Simulation summary

With DFT-PBEsol, we obtain for GaN a softest optical mode frequency at q = 0 (negative if unstable) of 137.9 cm^-1, an average ε∞ of 5.839 and a directionally averaged long-wavelength refractive index of 2.417. In experiments on GaN (P63mc), the electronic permittivity is 5.35 (hexagonal, 298 K) and the refractive index is 2.29 (300 K, infrared). With DFT-PBEsol, we obtain for trigonal Ge3Si (P3m1, #156) (-1.5% isotropic strain within the (0001) plane) a calculated smallest valence-to-conduction band gap at the same k-point of 0.325 eV. With PET-OMat-S+D3(BJ) (machine-learned potential), we obtain for monoclinic MgSn2O3 (P21/m, #11) (-1.2% strain applied along the [010] axis) an average volume per atom of 17 Å³/atom. Calculations on a 2D form of PdPtSe2S2 (εxx = +2.25%, other strain components zero, x ∥ shortest lattice vector) with DFT-PBEsol yield a CBM depth below vacuum of 4.3 eV. Calculations on orthorhombic InB7N8 (Cmm2, #35) (under 8 GPa) with DFT-HSE06 yield a calculated smallest valence-to-conduction band gap at the same k-point of 3.920 eV. With PET-MAD-S 1.6 (machine-learned potential), we obtain for rhombohedral RuFe3C4 (R3, #146) an average volume per atom of 9 Å³/atom. With DFT-PBEsol, we obtain for KLaHfPbO6 (F-43m) an average volume per atom of 14 Å³/atom. With revPBE, we obtain for rhombohedral BiAlO3 (R3m, #160) (+1% isotropic strain within the (0001) plane) an electron band mass of 0.32 mₑ. Calculations on monoclinic ScYAl2N4 (Pm, #6) with DFT-PBEsol yield a crystallographic density Dx of 3.851 g/cm^3, a mean nearest-neighbour distance of 1.953 Å, a lattice constant a of 5.284 Å, a unit-cell parameter b of 3.387 Å, a c of 5.876 Å and a β (conventional cell) of 90.17 degrees. Calculations on trigonal HfSSe (P-3m1, #164) (under 2 GPa) with B3PW91 yield a calculated smallest valence-to-conduction band gap at the same k-point of 2.029 eV. Calculations on wurtzite InN (P63mc) (-2.4% biaxial strain in the (11-20) plane) with DFT-PBEsol (remark: without LO-TO splitting) yield a highest optical phonon frequency at Γ of 574 cm^-1. As measured, InN (F-43m) has a highest zone-centre phonon of 457 cm⁻¹ (film, Raman scattering). With MACE-MPA-0 (machine-learned potential), we obtain for ScNi6C2Te2 (Pm) (-1.2% biaxial strain in the (100) plane) a strain energy of 0.907 meV per atom and a mean in-plane stress (negative in compression) of -0.691 GPa. Calculations on AlB2-type ScB2 (P6/mmm) with rSCAN yield a DOS within ~0.2 eV of EF of 0.282 states/eV per atom and an average Fermi velocity of 6.299 10⁵ m/s. With DFT-r2SCAN, we obtain for monoclinic Ag3In3SnSb (Pm, #6) (-2.4% isotropic strain within the (010) plane) a largest Sb–ligand distance in the first coordination shell of 2.950 Å and an out-of-plane strain ε⊥ for the (010) orientation of 3.376 %. Calculations on trigonal MgCo6Si4Ge2 (P3m1, #156) (+2% isotropic strain within the (0001) plane) with SevenNet-l3i5 (machine-learned potential) yield a strain energy of 9.390 meV per atom and a mean in-plane stress (negative in compression) of 5.827 GPa. Calculations on hexagonal Ni2PAs (P-6m2, #187) (+2% isotropic strain within the (0001) plane) with PET-OMAD-S (machine-learned potential) yield an average volume per atom of 13 Å³/atom. Calculations on RuNiGe2 (P21/m) (-1.2% biaxial strain in the (001) plane) with PET-MAD-S 1.6 (machine-learned potential) yield a strain energy of 2.995 meV per atom and a mean in-plane stress (negative in compression) of -2.921 GPa. Calculations on tetragonal Mg4STe3 (P-4m2, #115) (+1.5% biaxial (001) strain at constant perpendicular cell length) with DFT-PBE yield a softest optical mode frequency at q = 0 (negative if unstable) of 48.21 cm^-1. Calculations on tetragonal SrBaF4 (P4/mmm, #123) with GW (G0W0@PBE) yield a calculated band gap Eg of 9.4 eV. With DFT-PBEsol, we obtain for cubic LiYCu4 (F-43m, #216) (-0.75% strain applied along the [110] axis) a DOS within ~0.2 eV of EF of 0.609 states/eV per atom, a strain energy of 0.153 meV per atom and a σ_uniaxial (tensile > 0) of -0.565 GPa. Calculations on delta-MgB2H8 (-1% isotropic strain within the (100) plane) with optB86b-vdW yield an electron band mass of 0.61 mₑ. Calculations on tetragonal LiAg6Cd (P4/mmm, #123) with DFT-PBEsol (remark: doubtful) yield an average volume per atom of 17 Å³/atom. With DFT-PBEsol, we obtain for tetragonal Lu2LaAlO6 (I4/m, #87) an average volume per atom of 13 Å³/atom. Calculations on MgZn3Se4 (P3m1) with SevenNet-l3i5 (machine-learned potential) yield an average volume per atom of 25 Å³/atom. Calculations on a 2D form of LiGaTe2 (same cell size and shape as InGaTe2) with DFT-HSE06 yield a calculated band gap Eg of 0.0 eV. Calculations on PAsO4 (Pnma) (-1.6% biaxial strain in the (001) plane) with r²SCAN+rVV10 yield a softest optical mode frequency at q = 0 (negative if unstable) of 55.89 cm^-1. Calculations on rhombohedral Fe5Co4Ni (R-3m, #166) (+0.75% isotropic strain within the (0001) plane) with MACE-MPA-0 (machine-learned potential) yield an average volume per atom of 12 Å³/atom. With PET-OMat-S (machine-learned potential), we obtain for monoclinic RuIr3Si8 (C2/m, #12) (remark: without LO-TO splitting) a highest optical phonon frequency at Γ of 364 cm^-1. Calculations on monoclinic In2GaAl3N6 (Cm, #8) (+0.8% strain applied along the [010] axis) with PBE0@PBE yield a calculated band gap Eg of 3.2 eV. Calculations on Ga6AlP2As5 (R3m) (-2% uniaxial strain along [0001]) with SevenNet-0 (machine-learned potential) yield a strain energy of 2.598 meV per atom and a σ_uniaxial (tensile > 0) of -1.805 GPa. With DFT-r2SCAN, we obtain for orthorhombic Cd4S3Se (Pmm2, #25) (+1.6% isotropic strain within the (001) plane) a strain energy of 1.814 meV per atom and a mean in-plane stress (negative in compression) of 0.684 GPa. Calculations on trigonal Rh3Co7 (P3m1, #156) (+1% isotropic strain within the (0001) plane) with DFT-PBEsol yield a magnetization M of 1.2 μB/atom.